Simulation summary

Formula & Space group & System & Method & Remark & Result & measured \\
\hline
PdNiSn$_2$ & Pmn2$_1$, #31 & - & PET-OMat-S (machine-learned potential) & - & enthalpy of formation -0.33 eV per atom & - \\
HfZrTi$_2$O$_8$ & I$\bar{4}$, #82 & - & GW (G₀W₀@PBEsol) & - & theoretical VBM–CBM gap 5.03 eV & - \\
pyrite-type SnO2 & Pa-3 & - & PET-MAD-S 1.6+D3(BJ) (machine-learned potential) & - & longitudinal wave speed c$_L$ in a polycrystal 7.144 km/s; transverse wave speed c$_T$ in a polycrystalline solid 3.950 km/s; Debye temperature from elastic constants 589.8 K & SnO2 (P42/mnm): Debye temperature = 570 K; SnO2 (rutile, P42/mnm): longitudinal speed of sound = 7.02 km/s, transverse speed of sound = 3.75 km/s (polycrystal) \\
CoZrP$_2$ & P4/nmm, #129 & - & PBE & - & theoretical VBM–CBM gap 0.00 eV & - \\
double perovskite LiLa$_2$RuO$_6$ & - & uniaxial strain ε = -1.5% along [010] & PBE & not the ground state & net magnetization 0.30 μ_B/atom & - \\
cubic BaTiO3 & Pm-3m & - & HSE06 & - & theoretical E$_g$ (direct) 3.234 eV & band gap = 3.41 eV (thermal gap from high-temperature equilibrium conductivity (above 600 C), conductivity minimum vs PO2) \\
TaNbO5 & Pm & -1.6% biaxial strain in the (001) plane & PBEsol & - & average electron effective mass 0.74 m_e & - \\
SnO & - & sheet, +2% biaxial strain in its plane & PBE & - & lowest zone-centre optic mode frequency (negative when imaginary) 99.22 cm⁻¹ & - \\
monoclinic hafnium oxide & - & - & PBEsol & doubtful: it includes the strain energy of another functional's geometry & enthalpy of formation -3.66 eV per atom & formation enthalpy = -1113 kJ/mol (monoclinic, 298 K) \\
P & - & sheet & r2SCAN & - & ionization potential 5.21 eV & - \\
ZnSnS$_2$ & Pm, #6 & - & HSE06@PBE & - & theoretical VBM–CBM gap 0.96 eV & - \\
germanium selenide & - & two-dimensional crystal & HSE06 & - & theoretical VBM–CBM gap 3.03 eV & - \\
L10 PtZn & P4/mmm & +2% biaxial strain in the (001) plane, other dimensions held & PET-OMat-S (machine-learned potential) & - & elastic strain energy 13.04 meV/atom; average in-plane normal stress (+ tensile, − compressive) 6.805 GPa & - \\
HgZnS2 & P3m1 & at 1 GPa & Stillinger-Weber (force field) & - & volume 22.1 Å³/atom & - \\
cubic lead zirconate & Pm$\bar{3}$m, #221 & P = 8 GPa & PET-OMat-S (machine-learned potential) & - & lowest zone-centre optic mode frequency (negative when imaginary) -133.7 cm⁻¹ & - \\
GeSi$_3$C$_4$ & Cm, #8 & +4.5% [001]/[010] shear strain & r2SCAN & - & theoretical E$_g$ (direct) 3.019 eV & - \\
ScInO$_3$ & P6$_3$/mmc, #194 & P = 6 GPa & PBEsol & - & theoretical E$_g$ (direct) 2.554 eV & - \\
InGaAsSb & Pmm2, #25 & uniaxial strain ε = -1.5% along [010] & PBEsol & - & longest center-to-vertex distance in the In coordination polyhedron 2.774 Å; average transverse strain 0.391 % & - \\
Mn2SiO4 & Fd-3m & - & rSCAN & not the ground state; doubtful: it includes the strain energy of another functional's geometry & enthalpy of formation -2.39 eV per atom & Mn2SiO4 (tephroite, Pnma): formation enthalpy = -1678.5 kJ/mol (298 K) \\
GaBAs2 & P-6m2 & - & LDA & - & volume 21.5 Å³/atom & - \\
WRu$_3$O$_8$ & P2/m, #10 & (001)-plane biaxial strain: +1.5% & r2SCAN & - & elastic strain energy 3.953 meV/atom; average in-plane normal stress (+ tensile, − compressive) 4.016 GPa & - \\
MoTaSe$_4$ & P$\bar{6}$m2, #187 & P = 1.5 GPa & LDA & - & density of electronic states g(E) within roughly 0.2 eV on either side of the Fermi level 0.448 states/eV per atom & - \\
BiSc$_2$InN$_4$ & P4/mmm, #123 & constrained to the YSc$_2$InN$_4$ lattice & PBEsol & - & mean NN distance 2.314 Å; average Bi-site bond length (6 nearest neighbors) 2.316 Å & - \\
CdHgSe$_2$ & P3m1, #156 & +2.4% strain along [1$\bar{1}$00], no Poisson relaxation & optB88-vdW & - & theoretical VBM–CBM gap 0.00 eV & - \\
manganese nickel nitride & P$\bar{4}$m2, #115 & (001)-plane biaxial strain: +1.2% & PBEsol & - & volume 10.7 Å³/atom & unstrained Mn3NiN (Pm-3m): volume = 11.74 Å³/atom (diffraction) \\
GeSi$_2$C$_2$Sn & Imm2, #44 & (010)-plane biaxial strain: +0.75% & PBE+SOC & - & density of electronic states g(E) within roughly 0.2 eV on either side of the Fermi level 0.258 states/eV per atom & - \\
NbWMoS6 & Cm & - & PBE+D3(BJ) & - & density of electronic states g(E) within roughly 0.2 eV on either side of the Fermi level 0.337 states/eV per atom & - \\
Ga3PNSb & P3m1 & - & PET-OMAD-S (machine-learned potential) & - & lowest zone-centre optic mode frequency (negative when imaginary) 49.12 cm⁻¹ & - \\
SnGe$_{11}$ & P3m1, #156 & - & PET-MAD-S 1.6 (machine-learned potential) & - & elastic stiffness constant C$_{44}$ 28.69 GPa & - \\
Pb$_2$NbTiO$_6$ & P4/mmm, #123 & - & PBEsol & - & volume 12.7 Å³/atom & - \\
SiGe & Pmm2, #25 & (001)-plane biaxial strain: +1.6% & PBE+SOC & - & theoretical VBM–CBM gap 0.30 eV & Si0.5Ge0.5 (alloy, amorphous): optical gap = 1.45 eV (film, hydrogenated a-Si,Ge:H, about 50 at.% Ge, glow discharge, Tauc plot) \\
PZT 50/50 & I4mm, #107 & (001)-plane biaxial strain: +1% & PBEsol & - & volume 13.4 Å³/atom & - \\